DFT results

Compound; Space group; Case; Theory; Remark; Result; experimental value
Mo₂P₃As; Cm, monoclinic; -; r2SCAN; -; near-Fermi-level density of states (DOS, window half-width ≈ 0.4 eV) 0.172 states/eV per atom; -
Sc₅Ge₃; P6₃/mcm, hexagonal; point defect Ta_Ge, substitution level 1/12; LDA; doubtful: it includes the strain energy of another functional's geometry; energy of substitution 3.90 eV; -
Pt2Pd2Sn; C2/m; -; TM; -; near-Fermi-level density of states (DOS, window half-width ≈ 0.2 eV) 0.600 states/eV per atom; -
In2GeSTe2; I4mm; (110) surface, 11.8 Å film; HISS; doubtful; work function 4.22 eV; -
TiRh₂; Pnma, orthorhombic; -; optB86b-vdW; -; near-Fermi-level density of states (DOS, window half-width ≈ 0.4 eV) 0.614 states/eV per atom; -
pyrite-type MgO₂; -; point defect Au_Mg, substitution level 1/16; MGGAC; -; "calculated largest Eg near the Fermi energy 2.457 eV; calculated occupied-unoccupied gap 0.000 eV"; MgO2 (Pa-3): optical gap 4.41 eV (nanostructure, UV-Vis absorption)
La₂AsSb; P6₃/mmc, hexagonal; -; r²SCAN+rVV10; -; formation energy -1.59 eV/atom; -
LaNiRuGe₂(100) surface; I4̄m2, tetragonal; 8.1 Å thick; LDA; doubtful: the cells may differ in a second way, such as a distortion that only some of them made, so their differences needn't come from the stated change; near-Fermi-level density of states (DOS, window half-width ≈ 0.2 eV) 0.602 states/eV per atom; -
B4 MgSe; -; point defect Ga_Mg, substitution level 1/24; HSE03; -; "calculated largest Eg near the Fermi energy 2.308 eV; calculated occupied-unoccupied gap 0.364 eV; total spin moment ms of the cell 1 Bohr magnetons; largest local magnetic moment (spin contribution) 0.236 Bohr magnetons"; undoped MgSe (zinc blende, F-43m): band gap 4.05 eV (300 K)
ε-FeSi-type NiSi; -; point defect Co_Ni, substitution level 1/16; r2SCAN; -; "lattice parameter a 4.457 angstrom; average distance from the dopant site to its 7 nearest neighbors 2.360 angstrom; change in average atomic volume -0.549 %"; -
ZrTaNbN; P4mm, tetragonal; -; PBEsol+DMFT; -; calculated Eg 0.00 eV; -
Nb4SbSe8; F-43m; (001) surface, 10.6 Å film; PBEsol; -; work function 4.70 eV; -